| formula | symmetry | observed | functional | volume [Å³/atom] |
|---|---|---|---|---|
| Al2Ni | C2/c | - | PBE | 13.5 |
| SnSiGeO6 | P1 | - | PBE | 15.2 |
| RuNbO4 | Cmmm | - | PBEsol | 11.0 |
| ordered TlAlPSb0.75As0.25 | P3m1 | - | r2SCAN | 27.2 |
| LiRuGa2 | Fm-3m | volume 14.03 Å³/atom (diffraction) | MACE-MPA-0 (machine-learned potential) | 13.7 |
| YAl5N6 | P2/m | - | PBEsol | 9.4 |
| In3GaP4 | P-43m | - | PBE | 25.0 |
| zinc-blende aluminum phosphide | F-43m | - | MACE-MPA-0 (machine-learned potential) | 20.7 |